## Sr2HfNbO6 in I4/m
SevenNet-0 (machine-learned potential) results
remark: without LO-TO splitting
highest zone-center phonon frequency: 700 cm⁻¹

## InLiO in P4/mmm
GGA-PBEsol results
remark: without LO-TO splitting
highest zone-center phonon frequency: 368 cm⁻¹

## CoAl3 in Pm-3m
CHGNet 0.3.0 (machine-learned potential) results
remark: without LO-TO splitting
highest zone-center phonon frequency: 350 cm⁻¹

## CoAgP4 in P21/c
SevenNet-l3i5 (machine-learned potential) results
remark: without LO-TO splitting
highest zone-center phonon frequency: 481 cm⁻¹

## NbTa in Cmmm
GGA-PBE results
remark: without LO-TO splitting
highest zone-center phonon frequency: 164 cm⁻¹

## tetragonal ZrO2
GGA-PBE results
remark: without LO-TO splitting
highest zone-center phonon frequency: 621 cm⁻¹
measured: highest zone-centre phonon = 648 cm⁻¹ (tetragonal, powder, Raman spectroscopy)

## FeCoPd in Imm2
EAM (force field) results
remark: without LO-TO splitting
highest zone-center phonon frequency: 240 cm⁻¹

## Ba2OTe in P3m1
SevenNet-0 (machine-learned potential) results
remark: without LO-TO splitting
highest zone-center phonon frequency: 279 cm⁻¹

## HfZrTi2O8 in P-4m2, ε_biax = -1.6% in the (110) plane
GGA-PBEsol results
remark: without LO-TO splitting
highest zone-center phonon frequency: 687 cm⁻¹

## Pb3CdSeTe3 in Pmmm
GFN1-xTB (tight binding) results
remark: without LO-TO splitting
highest zone-center phonon frequency: 166 cm⁻¹

## GeS2, nanosheet, under an in-plane biaxial strain of -0.8%
SevenNet-l3i5 (machine-learned potential) results
remark: without LO-TO splitting
highest zone-center phonon frequency: 415 cm⁻¹

## CdZnTe2 in P3m1, -1% uniaxial strain along [11-20]
MACE-MPA-0 (machine-learned potential) results
remark: without LO-TO splitting
highest zone-center phonon frequency: 156 cm⁻¹

## MgZnSn2O6 in R3, pressurized to 6 GPa
GGA-PBEsol results
remark: without LO-TO splitting
highest zone-center phonon frequency: 641 cm⁻¹

## L12 AuCu3 in Pm-3m, +3% axial strain in the [001] direction
r²SCAN results
remark: without LO-TO splitting
highest zone-center phonon frequency: 220 cm⁻¹

## Bi2TiCoO6 in Fm-3m
SevenNet-l3i5 (machine-learned potential) results
remark: without LO-TO splitting
highest zone-center phonon frequency: 755 cm⁻¹

## InGaS2 in P-6m2, on the lattice of InGaSe2
PBE+D3(BJ) results
remark: without LO-TO splitting
highest zone-center phonon frequency: 300 cm⁻¹